DFT-PBEsol gives a 2D slab of VBr3 a magnetic moment of 0.50 μB/atom.
DFT (LDA) gives the (001) facet of S phase (MgCuAl2) (thickness t = 7.0 Å) an E_vac − EF of 4.12 eV.
DFT-PBE predicts that NbWCr2N2 (P4mm) has a ΔHf of -0.46 eV atom⁻¹.
DFT-PBE predicts that the (100) facet of tetragonal LaIrGe3 (I4mm, tetragonal) (thickness t = 4.5 Å) has an E_vac − EF of 4.21 eV.
DFT-HSE06 predicts that the (110) facet of chalcopyrite-type CuPN2 (thickness t = 9.3 Å) has an electron affinity of 3.58 eV.
DFT-PBE predicts that the (100) facet of tetragonal NbSiAs (P4/nmm, tetragonal) (thickness t = 7.0 Å) has an E_vac − EF of 4.32 eV.
DFT-r2SCAN predicts that CdZrO3 (R3c) (remark: doubtful: it includes the strain energy of another functional's geometry) has a ΔHf of -2.75 eV atom⁻¹.
DFT-PBEsol predicts that the (10-10) facet of rhombohedral ScInF6 (R-3, rhombohedral) (thickness t = 4.9 Å) (remark: doubtful: the cells may differ in a second way, such as a distortion that only some of them made, so their differences needn't come from the stated change) has an ionization potential (IP) of 9.57 eV.
DFT-PBEsol gives a chlorine dopant on an oxygen site (ClO) (next to 2 Ti) in orthorhombic BaTiO3 (doped with 5.56% chlorine) an a of 4.200 angstrom, a lattice parameter b of 5.600 angstrom, a c of 5.608 angstrom, a mean dopant–neighbour distance over the 2 closest atoms of 2.340 angstrom and a lattice volume change on a per-atom basis of 4.010 %.
DFT-PBE predicts that Ag (Fm-3m) has a V/N of 17.8 Å3/atom. Measurements on it find a volume of 17.06 Å³/atom (diffraction).
PBE+D3(BJ) predicts that monoclinic WMo2S6 (Cm, monoclinic) has an a of 15.07 angstrom, a lattice parameter b of 3.154 angstrom, a c of 7.021 angstrom, a ρ_calc of 6.080 g cm⁻³, an average distance from each atom to its closest neighbor of 2.400 angstrom and a cell angle beta (conventional cell) of 111.6 °.
PBE+rVV10L gives the (001) facet of rock-salt HfN (thickness t = 4.5 Å) an E_vac − EF of 3.04 eV. As measured, HfN (Fm-3m) has a work function of 3.7 eV.
MACE-MPA-0 (machine-learned potential) gives tetragonal K2Zn6O7 (P42/mnm, tetragonal) a V/N of 13.8 Å3/atom. When K2Zn6O7 (P42nm) is measured, the volume is 13.20 Å³/atom (diffraction).
RPBE predicts that an indium dopant on a silicon site (InSi) (site 2 of 2) in rhombohedral Ge5Si (R3, rhombohedral) (site fraction 1/4) has a theoretical gap between the highest occupied and lowest unoccupied levels of 0.000 eV.
DFT (LDA) predicts that the (100) surface of KLaTi2O6 (I-42m) (10.9 Å film) has an ionization potential (IP) of 6.56 eV.
PET-OMat-S (machine-learned potential) gives a neutral missing nitrogen atom (VN) in rock-salt ZrN (Fm-3m, cubic) (32-atom supercell, N-rich conditions) a ΔEf of 3.33 eV.
SevenNet-l3i5 (machine-learned potential) predicts that the (010) facet of orthorhombic TaWSi4 (Cmmm, orthorhombic) (thickness t = 8.0 Å) has a surface energy γ of 1.46 J/m^2.
DFT-r2SCAN predicts that TiMo2WFe8 (P3m1) has a density of states within about 0.4 eV of the Fermi energy of 1.327 states/eV per atom.
DFT-PBEsol predicts that Ge5STe4 (Cm) (remark: doubtful: it includes the strain energy of another functional's geometry) has a ΔHf of -0.15 eV atom⁻¹.
WC gives monoclinic ordered Sc0.5Al0.25Ga0.25N (Cm, monoclinic) a hole effective mass mh* harmonically averaged over directions of 0.426 m_e.
DFT-PBE predicts that a neutral missing gallium atom (VGa) in zinc-blende GaSb (F-43m, cubic) (32-atom supercell, Sb-rich conditions) (remark: doubtful: it includes the strain energy of another functional's geometry) has a ΔEf of 1.45 eV.
DFT-PBEsol predicts that a neutral missing silicon atom (VSi) (site 1 of 5) in trigonal SnSi5C6 (P3m1, trigonal) (calculated in a cell of 48 atoms) has a mean outward relaxation of the nearest neighbours around the defect of 0.242 angstrom and a maximum displacement of a host atom from its unrelaxed position of 0.282 angstrom.
DFT-PBEsol gives a neutral hydrogen interstitial defect (H(i)) in tetragonal CsBr (I4/mmm, tetragonal) (-1.5% biaxial strain in the (001) plane, 32-atom supercell) a theoretical widest band gap in the vicinity of the Fermi level of 2.166 eV and a theoretical gap between the highest occupied and lowest unoccupied levels of 2.166 eV. When undoped CsBr (Pm-3m) is measured, the band gap is 7.3 eV.
RPBE predicts that the (001) facet of rock-salt ZrC (Fm-3m, cubic) (thickness t = 7.1 Å) has an E_vac − EF of 3.66 eV. In the lab, ZrC (Fm-3m) shows a work function of 3.8 eV.
HSE06@PBE predicts that the (010) surface of MgCd3S2Se2 (Cm) (4.2 Å film) has an ionization potential (IP) of 6.64 eV.
GFN1-xTB (tight binding) gives a phosphorus dopant on a silicon site (PSi) (site 2 of 2) in orthorhombic TaSi4C5 (Imm2, orthorhombic) (doped with 12.5% phosphorus) (remark: doubtful: the cells may differ in a second way, such as a distortion that only some of them made, so their differences needn't come from the stated change) a density of states within about 0.4 eV of the Fermi energy of 0.200 states/eV per atom.
DFT-PBE predicts that a neutral copper-on-sulfur antisite defect (CuS) (next to 3 Ag and 1 As) in orthorhombic AgCuAs2S2 (Pmn21, orthorhombic) (calculated in a cell of 24 atoms) has a mean outward relaxation of the nearest neighbours around the defect of -0.104 angstrom and a maximum displacement of a host atom from its unrelaxed position of 0.595 angstrom.
DFT-PBE predicts that the (11-20) surface of CoCu (P-6m2) (12.3 Å film) (remark: doubtful: it includes the strain energy of another functional's geometry) has a surface energy γ of 1.96 J/m^2.
DFT-PBEsol gives TiBiFe2O6 (R3) (remark: not the ground state) a largest atomic spin magnetic moment of 3.742 μ_B.
DFT-r2SCAN gives the (010) facet of monoclinic Hf2ZrWC4 (C2/m, monoclinic) (thickness t = 6.4 Å) (remark: doubtful: it includes the strain energy of another functional's geometry) a surface energy γ of 3.20 J/m^2.
r²SCAN+D3(BJ) gives the (110) facet of B32 LiAl (thickness t = 15.7 Å) an E_vac − EF of 4.10 eV.
AM05 predicts that the (10-10) facet of trigonal TiMoN2 (P-3m1, trigonal) (thickness t = 7.4 Å) (remark: doubtful: it includes the strain energy of another functional's geometry) has a surface energy γ of 2.38 J/m^2.